Simulation summary

| Compound | Symmetry | Case | Functional | Remark | Result | observed |
|---|---|---|---|---|---|---|
| K2VF6 | Cmcm | - | PBE+U | - | magnetic moment per atom 0.11 μB per atom | - |
| orthorhombic Ga2AlAs3 | #21 | - | PBE+D3(BJ) | - | ΔHf -0.35 eV per atom | - |
| monoclinic Tl2Na3Ag3Se4 | #8 | - | DFT (PBE) | - | ρ 5.523 g/cm³; mean nearest-neighbour distance 2.761 Å; cell parameter a 17.00 Å; b lattice parameter 4.676 Å; unit cell dimension c 9.443 Å; interaxial angle β in the conventional cell 116.5 ° | - |
| monoclinic MnNiCl2I2 | #8 | - | r2SCAN+rVV10 | - | magnetic moment per atom 1.17 μB per atom | - |
| trigonal Al4TeSeS2 | #156 | at 1.5 gigapascals | rVV10 | without LO-TO splitting | highest-frequency Γ mode without LO–TO splitting 456 cm⁻¹ | - |
| CdHgBr4 | C2/m | on the lattice of CdHgCl4 | GLLB-SC | - | theoretical Eg 3.10 eV | - |
| cubic thorium hexaboride | #221 | - | r2SCAN meta-GGA | - | density of states N(E) averaged over approximately EF ± 0.2 eV 0.217 states/eV per atom | - |
| GeSi3 | P3m1 | -1% biaxial strain in the (10-10) plane | Tersoff (force field) | without LO-TO splitting | highest-frequency Γ mode without LO–TO splitting 529 cm⁻¹ | Si0.75Ge0.25 (diamond-type random alloy, Fd-3m): highest zone-centre phonon 502 cm⁻¹ (film, 300 K, Raman scattering) |
| GeS | - | sheet | HSE06@PBE | - | electron affinity (EA) 2.91 eV | - |
| fluorite titania | - | - | DFT (PBEsol) | - | relative energy vs. the P42/nmc polymorph 134.5 meV atom⁻¹ | - |
| tetragonal Co3Ni2Si10 | #139 | - | WC | - | density of states N(E) averaged over approximately EF ± 0.4 eV 0.216 states/eV per atom | - |
| Sn6PbSi3 | Cm | -3% uniaxial strain along [100] | r2SCAN meta-GGA | - | longest Pb–neighbour distance in the first coordination sphere 2.896 Å; mean lateral strain ε_lat 0.660 % | - |
| tetragonal GeBiSbS4 | #119 | - | MACE-MPA-0 (machine-learned potential) | - | mean atomic volume 24.1 Å³ per atom | - |
| Mn2VSbSe5 | - | two-dimensional crystal | DFT (PBEsol) | doubtful | workfunction 5.17 eV | - |
| trigonal yttrium monoiodide | #164 | - | rVV10 | - | density of states N(E) averaged over approximately EF ± 0.2 eV 1.453 states/eV per atom; mean Fermi speed 2.013 10⁵ m/s; arithmetic mean of the Voigt and Reuss shear moduli 10.67 GPa; Hill-averaged Young's modulus 28.29 GPa; elastic stiffness constant C11 51.48 GPa; elastic stiffness constant C12 26.88 GPa | - |
| hexagonal Li2ZrMoO4 | #187 | - | DFT (PBEsol) | - | cell parameter a 2.932 Å; unit cell dimension c 10.50 Å; ρ 5.627 g/cm³; mean nearest-neighbour distance 2.061 Å; shortest Zr–neighbor distance in the first coordination shell 2.198 Å; longest Zr–neighbour distance in the first coordination sphere 2.198 Å | - |